We ran GGA-PBE on MgO$_2$Zn in R$\bar{3}$m and found that its ε$_s$ is 18.2.

When PbSiO4 in I41md is calculated with GGA-PBEsol (remark: doubtful: it includes the strain energy of another functional's geometry), the ΔH$_f$ is -1.62 eV/atom.

When ReW$_3$ in P2/m (-1% biaxial strain in the (001) plane) is calculated with GGA-PBEsol, the cell length a is 2.693 Å, the lattice parameter b is 4.391 Å, the lattice constant c is 5.237 Å, the theoretical density is 20.09 g cm⁻³, the nearest-neighbor distance averaged over all atoms is 2.693 Å and the shortest W–neighbor distance in the first coordination shell is 2.693 Å.

We ran r²SCAN on CNi$_2$Zn in Fm$\bar{3}$m and found that its electronic density of states near the Fermi level (within about 0.2 eV) is 0.706 states/eV per atom and its mean Fermi velocity ⟨v$_F$⟩ is 3.349 10⁵ m/s.

We ran PW91 on CdPSbSn in R3m (at 6 GPa) and found that its electronic density of states near the Fermi level (within about 0.2 eV) is 0.367 states/eV per atom.

We ran MACE-MPA-0 (machine-learned potential) on Ba$_3$HfO$_9$Zr$_2$ in P4/mmm (remark: without LO-TO splitting) and found that its highest Γ-point phonon frequency is 735 cm-1.

We ran GGA-PBE on beta-tridymite SiO2 in P63/mmc (+1.5% shear strain between [0001] and [1-100]) and found that its nearest-neighbor distance averaged over all atoms is 1.615 Å, its shortest Si–neighbor distance in the first coordination shell is 1.614 Å and its maximum first-shell bond length around silicon is 1.619 Å.

Experiment gives unstrained Lu2O7Si2 (C2/m) an optical gap of 7.15 eV (10 K, exciton peak in synchrotron VUV luminescence excitation). When C-type Lu$_2$O$_7$Si$_2$ (on the lattice of Sc2Si2O7) is calculated with GGA-PBE, the computed minimum direct energy gap is 5.016 eV.

We ran GGA-PBE on BaHf$_2$O$_6$Pb in Amm2 and found that its conduction-band effective mass is 0.90 m_0.

When Nb3CS2 in P-3m1 (at 6 GPa) is calculated with GGA-PBEsol, the cell length a is 3.103 Å, the lattice constant c is 19.57 Å, the theoretical density is 7.221 g cm⁻³, the nearest-neighbor distance averaged over all atoms is 2.362 Å, the shortest C–neighbor distance in the first coordination shell is 2.150 Å and the maximum first-shell bond length around carbon is 2.213 Å.

When In4AlP5 in Imm2 (at 6 GPa) is calculated with GGA-PBE, the conduction-band effective mass is 0.11 m_0.

We ran GGA-PBEsol on C$_3$GeSi$_3$Sn in P3m1 (at 6 GPa) and found that its V/N is 13.5 Å3/atom.